Computed values

## SnBiSbTe4 [P2/m, no. 10]
r2SCAN+rVV10 results
cell volume per atom: 33.4 Å^3/atom

## Fe2Rh6B [Fm-3m, no. 225]
PET-OMat-S (machine-learned potential) results
cell volume per atom: 13.2 Å^3/atom

## MnIr2Al3 [P4/mmm, no. 123]
SevenNet-l3i5 (machine-learned potential) results
cell volume per atom: 13.5 Å^3/atom

## Pb2CdTeSe2 [C2]
PBEsol results
remark: doubtful: it relaxed to a cell whose proportions differ from the given one's by over 8%
cell volume per atom: 28.1 Å^3/atom

## In4Sn4Bi3Sb [P3m1, no. 156]
MACE-MPA-0 (machine-learned potential) results
cell volume per atom: 30.9 Å^3/atom

## SrPb3Ti2O8 [Amm2]
PET-OMat-S (machine-learned potential) results
cell volume per atom: 14.3 Å^3/atom

## Ag4CuS2 [R-3m, no. 166]
r2SCAN results
cell volume per atom: 18.3 Å^3/atom

## KOsF6 [R-3m, no. 166]
r2SCAN results
cell volume per atom: 15.0 Å^3/atom
measured: KOsF6 (R-3): volume 15.14 Å³/atom (diffraction)

## Li2PtF6 [P42/mnm, no. 136]
PET-MAD-S 1.6 (machine-learned potential) results
cell volume per atom: 10.9 Å^3/atom
measured: volume 10.93 Å³/atom (150 K, diffraction)

## Ni8Al [I4/mmm, no. 139]
PET-OMat-S (machine-learned potential) results
cell volume per atom: 11.0 Å^3/atom

## monoclinic CoGe
PET-OMat-S (machine-learned potential) results
cell volume per atom: 13.4 Å^3/atom

## Co2AlSi2 [P-3m1, no. 164]
PBEsol results
cell volume per atom: 12.0 Å^3/atom